Simulation summary

r2SCAN predicts that silver aluminum selenide (AgAlSe2) (P4_2/m) has a calculated minimum direct band gap of 3.119 eV. Experiment gives AgAlSe2 (chalcopyrite, I-42d) a band gap of 2.55 eV.
optB88-vdW predicts that a (001)-oriented film of sodium antimony disulfide (NaSbS2) (about 11 Å thick) has a calculated minimum direct band gap of 0.384 eV.
HSEsol+SOC gives wurtzite-derived cadmium germanium nitride a calculated minimum direct band gap of 2.243 eV.
rVV10 gives SnGeS2Se2 (P2_1/m) a calculated minimum direct band gap of 0.257 eV.
HSE12s+SOC predicts that the SnGaBa2As(100) surface (P2_1/m) (7.5 Å film) has a calculated minimum direct band gap of 0.570 eV.
rev-vdW-DF2 gives the (100) surface of CdHg2STe2 (Imm2) (11.2 Å film) a calculated minimum direct band gap of 0.394 eV.
HSE06+D3 gives an ultrathin sheet of ZnTeMoO6 (P2_12_12) (2 layers) a calculated minimum direct band gap of 4.442 eV.
PBEsol gives the VCs3O2S2(100) surface (Imm2) (9.8 Å film) a calculated minimum direct band gap of 1.915 eV.
HSE06 gives the Zn2BeSSe2(100) surface (Imm2) (3.8 Å film) a calculated minimum direct band gap of 3.813 eV.
HSE06+D3(BJ) gives an ultrathin sheet of Mo3S2Se3Te (Cm) (2 layers) a calculated minimum direct band gap of 1.120 eV and a hole effective mass (harmonic mean over directions) of 1.566 m_e.
r2SCAN predicts that the NbCa2N3(001) surface (C2/c) (10.5 Å film) has a calculated minimum direct band gap of 2.062 eV.
HSE06 gives the SnCd2GeP4(100) surface (I-4) (11.6 Å film) a calculated minimum direct band gap of 1.523 eV.
PBEsol+D3 gives the (100) surface of Zn5S4Te (I-4) (13.0 Å film) a calculated minimum direct band gap of 1.663 eV.
r2SCAN predicts that the (001) surface of TaNO (C2/m) (19.2 Å film) has a calculated minimum direct band gap of 2.237 eV. Experiment gives bulk TaNO (C2/m) a smallest direct gap of 2.59 eV (powder, optical).
LDA gives the Sr3AsSb(100) surface (Pmmn) (7.1 Å film) (remark: doubtful: the gap is so narrow that the bands may be crossed or inverted) a calculated minimum direct band gap of 0.054 eV.
r²SCAN+rVV10 gives an ultrathin sheet of Bi2Pb2S5 (P-3m1) (1 layer) a calculated minimum direct band gap of 1.195 eV.